First-principles data

crystal	space group	case	theory	remark	calculated smallest direct gap [eV]	experiment
CaF2	Fm-3m	-	GGA-PBEsol	-	7.474	smallest direct gap 12.1 eV (far-UV reflectance)
rutile ZnF2	P42/mnm	-	HSE06@PBE	-	6.111	band gap 7.0 eV
zinc-blende CdTe	F-43m	+3.6% (001) biaxial strain, out-of-plane dimension fixed	GGA-PBEsol	-	0.351	unstrained CdTe (F-43m): band gap 1.5 eV (single crystal, 300 K, photoacoustic absorption edge)
rock-salt SrSe	Fm-3m	+1.5% biaxial strain in the (001) plane	WC	-	2.658	unstrained SrSe (NaCl structure, Fm-3m): smallest direct gap 4.47 eV (2 K, at X)
CaC2-type SrC2	-	+1% uniaxial deformation along [110]	r²SCAN	-	2.794	-
hexagonal InN	-	(0001) in-plane biaxial strain of -3%	r2SCANh	-	0.653	unstrained InN (P63mc): band gap 0.7 eV (photoluminescence)
ordered AlAs0.5Sb0.5	P-4m2	(001) in-plane biaxial strain of +0.75%	GGA-PBE	-	0.827	-
wurtzite BP	P63mc	-2.4% biaxial strain in the (11-20) plane	HSE	-	3.259	BP (F-43m): smallest direct gap 4.25 eV (film, photo- and electroreflectance)
Cs2AgSbCl6 double perovskite	-	-	MS2	-	2.499	-
ordered CdS0.75Se0.25	P-43m	-	GGA-PBEsol	-	0.841	-
3C-SiC	F-43m	-	HSE	-	5.753	smallest direct gap 6.0 eV (cubic, 300 K)
ordered In0.5Al0.5N	P3m1	-3.6% (10-10) biaxial strain, out-of-plane dimension fixed	GW (G₀W₀@PBEsol)	-	2.223	In0.5Al0.5N (alloy, wurtzite, P63mc): optical gap 2.56 eV (film, sputtered on sapphire, degenerate n-type 10^20-10^21 cm-3, Burstein-Moss shifted)
KICl2	R-3m	-	GW (G₀W₀@PBE)	-	4.593	-
MgGeN2	P3m1	(0001) in-plane biaxial strain of +0.8%	WC	doubtful: the gap is so narrow that the bands may be crossed or inverted	0.038	MgGeN2 (Pna21): band gap 4.28 eV (film, optical transmittance)
SnSi3	P-4m2	-	HSE	-	1.066	-
ScInAlN3	P3m1	-	GGA-PBEsol	-	2.181	-
NaPF6	Fm-3m	+4.5% (001) biaxial strain, out-of-plane dimension fixed	HSE06@PBE	-	9.472	-
C	Fd-3m	-	HSE	-	7.019	smallest direct gap 7.3 eV (ultraviolet reflectance with Kramers-Kronig analysis)
NaN3	R-3m	-	LDA	-	4.318	-
cubic GaAs	-	(111) in-plane biaxial strain of -1.5%	GW (G₀W₀@LDA)	-	1.098	unstrained GaAs (cubic, F-43m): band gap 1.42 eV (direct)
rock-salt CaS	Fm-3m	+2% uniaxial strain along [001], other dimensions held	r2SCAN+rVV10	-	3.595	unstrained CaS (NaCl type, Fm-3m): smallest direct gap 5.34 eV (single crystal, 2 K, direct gap at X point)
rorisite (CaFCl)	-	under 2 GPa	r2SCAN0	-	8.305	-
HfPtSi	F-43m	-	GGA-PBEsol	-	2.141	-
AlBN2	P-4m2	-	GW (G₀W₀@PBEsol)	-	4.537	-